Calculated properties

MACE-MPA-0 (machine-learned potential) run on Cd3SnS2Se2 (P3m1) finished: formation energy = -0.5 eV per atom
GGA-PBEsol run on TiAg (P4/nmm) finished: theoretical density = 7.877 g cm⁻³, mean nearest-neighbour (NN) spacing = 2.751 Å, unit-cell parameter a = 3.230 Å, unit-cell parameter c = 6.292 Å, average distance from the Ag site to its 9 nearest neighbors = 2.816 Å [measured: a = 2.903 Å]
GGA-PBE run on Nb2SeC (Imm2), keeping the Nb2SC lattice finished: total density of states (TDOS) at EF = 0.196 states/eV per atom, avg. Fermi velocity vF = 4.067 10⁵ m/s
r²SCAN run on VAlO3 (R3c), no spin (remark: doubtful: it includes the strain energy of another functional's geometry) finished: relative energy vs. FM start = 1187 meV per V atom
GGA-PBE run on AgScPBr (R3m) finished: C44 = -2.70 GPa
GGA-PBE run on InGa4Al3N8 (Cm) (remark: doubtful) finished: hole effective mass mh* harmonically averaged over directions = 0.661 m_e
GGA-PBE run on PbGe (F-43m) finished: average volume per atom = 34 A^3/atom
HSE06@PBE run on ordered Ga0.25Al0.75N (Pm) finished: calculated energy gap = 4.9 eV [measured: Ga0.25Al0.75N (alloy, wurtzite, P63mc): band gap = 5.25 eV (film, 300 K, deep-UV photoluminescence)]
MACE-MPA-0 (machine-learned potential) run on Ni2CuSn (F-43m), external pressure of 4.5 GPa finished: average volume per atom = 13 A^3/atom [measured: Ni2CuSn (Fm-3m) at ambient pressure: volume = 13.05 Å³/atom (diffraction)]
GGA-PBE run on Y2ScInN4 (R3m), -0.5% biaxial strain in the (11-20) plane finished: unit-cell parameter a = 3.377 Å, unit-cell parameter c = 32.44 Å, theoretical density = 6.097 g cm⁻³, mean nearest-neighbour (NN) spacing = 2.348 Å, shortest Sc–X distance (X in the first shell) = 2.280 Å, largest Sc–ligand distance in the first coordination shell = 2.356 Å
GGA-PBE run on MoAsBr (R3m) finished: hole effective mass mh* harmonically averaged over directions = 1.143 m_e
PET-OMAD-S (machine-learned potential) run on Cs2AgBiI6 (P4/mmm) finished: formation energy = -1.0 eV per atom
PET-OMat-S (machine-learned potential) run on CoNiCu2 (P3m1) finished: C44 = 50.90 GPa, Poisson's ratio (Voigt–Reuss–Hill average) = 0.328, polycrystalline longitudinal sound velocity = 5.321 km/s, vt (polycrystal) = 2.695 km/s, Debye temperature from elastic constants = 400.7 K
SevenNet-l3i5 (machine-learned potential) run on CsInZr2O6 (P4/mmm) finished: formation energy = -2.3 eV per atom
GGA-PBEsol run on Zn2HfSnO6 (R3), +2% biaxial strain in the (0001) plane finished: E_strained − E_unstrained = 9.380 meV/atom
r²SCAN run on hexagonal FeGe (P6/mmm) finished: net spin moment = 1.0 μB per atom [measured: FeGe (cubic B20, P213): saturation moment per atom = 0.5 μB]